Ba3SrRh2O9 (P-3m1), at 3 GPa / DFT (PBEsol) / volume: 15 Å³/atom
HgI (I4/mmm), external pressure of 2 GPa / r2SCAN+D3(BJ) / volume: 33 Å³/atom; vs experimental value: HgI (I4/mmm) at ambient pressure: volume = 35.39 Å³/atom (diffraction)
UFeGa5 (P4/mmm), ε_[110] = +3%, uniaxial / SevenNet-0 (machine-learned potential) / volume: 18 Å³/atom
ordered Cu2SnTe2.5S0.5 (Cm) / DFT (PBEsol) / volume: 25 Å³/atom